{"formula": "rhombohedral TaW2N3", "sg": "No. 155", "xc": "r2SCAN+SOC", "formation energy from the elements [eV/atom]": -0.54}
{"formula": "rhombohedral In4Al4SbAs7", "sg": "No. 160", "xc": "HISS+SOC", "theoretical E_gap [eV]": 0.36}
{"formula": "Y5InN6", "sg": "P2/m", "xc": "PET-OMat-S (machine-learned potential)", "V/N [A^3/atom]": 14.5}
{"formula": "Zr2GeSi2", "sg": "C2/c", "xc": "revTPSS", "remark": "doubtful: it includes the strain energy of another functional's geometry", "formation energy from the elements [eV/atom]": -0.75}
{"formula": "monoclinic In3GaP3As", "sg": "No. 6", "xc": "HSE06 hybrid DFT", "theoretical smallest valence-to-conduction band gap at the same k-point [eV]": 1.194}
{"formula": "bcc wolfram", "xc": "WC", "V/N [A^3/atom]": 15.8, "experiment": "volume = 15.85 Å³/atom (298 K, diffraction)"}
{"formula": "trigonal ordered Rb0.5Cs2.5P", "sg": "No. 156", "xc": "r2SCAN meta-GGA", "lowest zone-centre optic mode frequency (negative when imaginary) [cm^-1]": 19.03}
{"formula": "MgCdSTe", "sg": "P3m1", "case": "-0.5% uniaxial strain along [0001]", "xc": "HSE06 hybrid DFT", "theoretical smallest valence-to-conduction band gap at the same k-point [eV]": 1.567, "strain energy per atom [meV atom⁻¹]": 0.134, "applied uniaxial stress (σ > 0 for tension) [GPa]": -0.289}
{"formula": "CoNi3", "sg": "R-3m", "xc": "r2SCAN+rVV10", "magnetic moment per atom [μ_B/atom]": 0.99, "experiment": "Co0.25Ni0.75 (alloy, fcc, Fm-3m): saturation moment per atom = 0.876 μB (298 K)"}
{"formula": "tetragonal Al2B3N5", "sg": "No. 119", "xc": "HSEsol", "theoretical E_gap [eV]": 3.65}
{"formula": "cubic BaSrMgIn", "sg": "No. 216", "xc": "DFT (PBEsol)", "C44 [GPa]": 24.48, "orientationally averaged unscreened plasma frequency [eV]": 3.711, "orientationally averaged ρλ figure of merit [10⁻¹⁶ Ω m²]": 16.28, "ν_VRH": 0.246, "isotropic aggregate VP [km/s]": 3.197, "transverse acoustic velocity vT in polycrystalline form [km/s]": 1.855}
{"formula": "orthorhombic ZrPd3Au2", "sg": "No. 65", "xc": "EAM (force field)", "shear modulus (VRH average) [GPa]": 26.72, "Young's modulus (Voigt–Reuss–Hill average) [GPa]": 75.51, "ν_VRH": 0.413, "isotropic aggregate VP [km/s]": 3.725, "transverse acoustic velocity vT in polycrystalline form [km/s]": 1.434, "Debye temperature (elastic) [K]": 187.8}
{"formula": "tetragonal ordered Sn0.875Si0.125", "sg": "No. 121", "xc": "SCAN+rVV10", "N(E) within ~0.2 eV of EF [states/eV per atom]": 0.468}
{"formula": "orthorhombic lithium metahafnate", "sg": "No. 65", "xc": "HSE06 hybrid DFT", "V/N [A^3/atom]": 10.6}
{"formula": "trigonal Al3As2Sb", "sg": "No. 157", "xc": "r2SCAN0", "theoretical smallest valence-to-conduction band gap at the same k-point [eV]": 2.524}
{"formula": "TiWCoCu", "sg": "Pmmm", "case": "+2% uniaxial strain along [001], other dimensions held", "xc": "DFT (PBEsol)", "lowest zone-centre optic mode frequency (negative when imaginary) [cm^-1]": 132.1}